Simulation summary

Calculations on YGa₂AlN₄ (Pm) with PET-OMat-S (machine-learned potential) yield a cell volume per atom of 13.0 A^3/atom.

With DFT-LDA, we obtain for ZrSi₂O₆ (C222) a cell volume per atom of 16.9 A^3/atom.

Calculations on ordered Sn₁.₅Ge₁.₅N₄ (R3) with GGA-PBE yield a cell volume per atom of 13.5 A^3/atom.

Experimentally, LiI (Fm-3m) has a volume of 27.00 Å³/atom (diffraction). With GGA-PBE, we obtain for LiI (P63mc) a cell volume per atom of 33.4 A^3/atom.

Calculations on Sn₆SiC₅ (Cm) with r²SCAN yield a cell volume per atom of 18.6 A^3/atom.

Calculations on Co₂RuAl (Fm3̄m) with GGA-PBEsol yield a cell volume per atom of 12.0 A^3/atom.

With r²SCAN, we obtain for ZnInGaTe₄ (C2) (-3% biaxial strain in the (001) plane) a cell volume per atom of 30.9 A^3/atom.

Experiment gives Bi2Se3 (Pnma) a volume of 28.11 Å³/atom (diffraction). Calculations on Bi₂Se₃ (Pnma) with PBE+D3(BJ) yield a cell volume per atom of 27.4 A^3/atom.

Experimentally, unstrained CoFe (Pm-3m) has a volume of 11.66 Å³/atom (diffraction). Calculations on CoFe (Pm3̄m) (+3% uniaxial strain along [111]) with EAM (force field) yield a cell volume per atom of 11.6 A^3/atom.

With MACE-MPA-0 (machine-learned potential), we obtain for InAlO₃ (Cm) a cell volume per atom of 11.7 A^3/atom.

Calculations on Rh₅PtB₆ (R32) (-1% biaxial strain in the (0001) plane) with MACE-MPA-0 (machine-learned potential) yield a cell volume per atom of 10.3 A^3/atom.

With GFN1-xTB (tight binding), we obtain for SnSi5C3Ge3 (P3m1) a cell volume per atom of 17.2 A^3/atom.

Calculations on ordered Cd₀.₂₅Zn₀.₇₅Se₀.₂₅Te₀.₇₅ (P3m1) (at 3 GPa) with Stillinger-Weber (force field) yield a cell volume per atom of 26.8 A^3/atom.

Calculations on ordered NaTa₀.₅Nb₀.₅O₃ (R3) (+3% biaxial strain in the (0001) plane) with GGA-PBE yield a cell volume per atom of 12.8 A^3/atom.

With PET-OMAD-S (machine-learned potential), we obtain for RuTiCN (P6₃mc) (at 4 GPa) a cell volume per atom of 9.8 A^3/atom.

With PBE+U, we obtain for Ti₂VO₅ (Cmcm) a cell volume per atom of 12.0 A^3/atom.